First-principles data

Q: What does LAK give for Ag2CuPO4 (space group #1)?
A: The calculated direct gap E_g,dir is 1.282 eV.

Task: estimate the HSE06+D3(BJ) result for C6H11F6N2P (space group P21/c).
Answer: lowest zone-center optical phonon frequency (negative if imaginary) 19.56 cm^-1

Task: estimate the MACE-MPA-0 (machine-learned potential) result for TaMnRu6 (space group P4/mmm) (remark: without LO-TO splitting).
Answer: maximum zone-center phonon frequency (no LO-TO splitting) 190 cm^-1

Task: estimate the DFT-r2SCAN result for YMn2C2 (space group #139) (cell parameters taken from YMn2B2).
Answer: total magnetic moment per atom 0.50 μB per atom

Task: estimate the DFT-HSE06 result for Ba3MgTa2S9 (space group #164).
Answer: enthalpy of formation -1.64 eV per atom

Task: estimate the rMS-RPBEl result for Nb4Ga2GeC (space group #164).
Answer: electronic density of states near the Fermi level (within about 0.2 eV) 0.535 states/eV per atom

Task: estimate the rVV10 result for C4H6AuF6N2P (space group #205) (remark: doubtful: the cell may not be fully relaxed).
Answer: calculated direct gap E_g,dir 4.442 eV

Task: estimate the DFT-HSE06 result for ZnP2 (space group #160) (ε_biax = +1% in the (11-20) plane).
Answer: calculated VBM–CBM gap 0.00 eV
In experiments on unstrained ZnP2 (P41212), the band gap is 2.21 eV (optical spectra).

Task: estimate the DFT-r2SCAN result for Rb2VBr5 (space group #107) (uniaxial [001] strain of -1.6%).
Answer: total magnetic moment per atom 0.25 μB per atom

Task: estimate the non-SCC DFTB (tight binding) result for SiO2 (space group #19) (ε_biax = -0.5% in the (001) plane).
Answer: mean atomic volume 13.4 Å³ per atom
When unstrained SiO2 (P212121) is measured, the volume is 15.57 Å³/atom (diffraction).

Q: What does MACE-MPA-0 (machine-learned potential) give for HfNbF6 (space group #139)?
A: The mean atomic volume is 19.2 Å³ per atom.

Q: What does PBEsol+SOC give for CmO2 (space group #225) (ε_biax = -1% in the (111) plane)?
A: The maximum site-projected spin moment is 5.628 Bohr magnetons and the magnitude of the largest atomic orbital magnetic moment is 0.671 Bohr magnetons.

Task: estimate the DFT-r2SCAN result for Ta4Nb4Mo (space group #139).
Answer: mean atomic volume 17.7 Å³ per atom

Q: What does DFT-PBEsol give for ZnTe (space group #136) ([110], [001] shear strain component = +3%)?
A: The calculated direct gap E_g,dir is 1.347 eV.
In experiments on unstrained ZnTe (zincblende, F-43m), the band gap is 2.28 eV (300 K).

Q: What does r2SCAN+rVV10 give for SiSe2 (space group #164)?
A: The effective mass of electrons is 0.32 mₑ.

Q: What does DFT-r2SCAN give for hexagonal InN ([11-20], [1-100] shear strain component = +3%)?
A: The strain-induced change in total energy is 2.476 meV per atom and the shear component of the stress tensor is 1.688 GPa.

Q: What does r2SCAN+D3(BJ) give for Sb4S3 (space group R-3m)?
A: The calculated VBM–CBM gap is 0.00 eV.

Q: What does DFT-r2SCAN give for PtNi2Ge4 (space group #166) (ε_biax = +2.4% in the (0001) plane)?
A: The lattice parameter a is 3.909 Å, the cell length c is 25.09 Å, the crystallographic density D_x is 9.049 g cm⁻³, the mean NN distance is 2.476 Å, the minimum first-shell distance around Pt is 2.547 Å and the maximum first-shell Pt–neighbour separation r_max is 2.617 Å.

Q: What does DFT-PBEsol give for Ba4Mg4AsP3O2 (space group #38) (ε_biax = -1.5% in the (010) plane)?
A: The calculated VBM–CBM gap is 0.15 eV.

Task: estimate the PET-MAD-S 1.6 (machine-learned potential) result for Ag4Cl2IBr (space group Ama2).
Answer: enthalpy of formation -0.53 eV per atom

Task: estimate the EAM (force field) result for FeCoPd6 (space group P4/mmm) (at 2.5 GPa).
Answer: mean atomic volume 13.8 Å³ per atom

Task: estimate the r2SCAN+D3(BJ)-ATM result for α-Na2UO4.
Answer: calculated VBM–CBM gap 2.14 eV

Task: estimate the DFT-HSE06 result for VNi7 (space group #187).
Answer: calculated VBM–CBM gap 0.00 eV

Q: What does DFT-r2SCAN give for MgGeZnSe3 (space group P3m1)?
A: The mean atomic volume is 20.6 Å³ per atom.

Task: estimate the DFT-PBEsol result for Ni3AgCu2Sb2 (space group #160).
Answer: enthalpy of formation 0.05 eV per atom

Task: estimate the rVV10 result for C7H5Br2NO2 (space group P-1) (+3% uniaxial strain along [001], other dimensions held) (remark: doubtful).
Answer: effective mass of electrons 6.05 mₑ

Q: What does rVV10 give for C4H9PO4S (space group #7)?
A: The hole effective mass (harmonic mean over directions) is 1.773 mₑ.

Q: What does DFT-r2SCAN give for CsPbBr3 (space group #63) (uniaxial [100] strain of -2%)?
A: The strain-induced change in total energy is 1.081 meV per atom and the tension-positive uniaxial stress is -0.424 GPa.

Q: What does PBEsol+D3(BJ) give for Ca2Al2Te5 (space group #164) (ε_biax = +1.6% in the (0001) plane)?
A: The mean atomic volume is 31.1 Å³ per atom.

Q: What does evGW0@r2SCAN give for orthorhombic perovskite CdTiO3 (space group #62) (uniaxial [001] strain of -0.8%)?
A: The strong optical absorption onset E_onset at 10 μm⁻¹ is 4.201 eV, the optical reflectance for 589 nm light is 17.13 %, the 589 nm refractive index is 2.412, the extinction coefficient k at 589 nm is 0.000, the 193 nm refractive index is 1.651 and the extinction coefficient k at 193 nm is 1.320.

Task: estimate the DFT (LDA) result for TlKS (space group #62) (remark: doubtful: it relaxed to a cell whose proportions differ from the given one's by over 8%).
Answer: mean atomic volume 26.8 Å³ per atom

Task: estimate the DFT-PBEsol result for BaCu2GaS4 (space group #121).
Answer: enthalpy of formation -0.85 eV per atom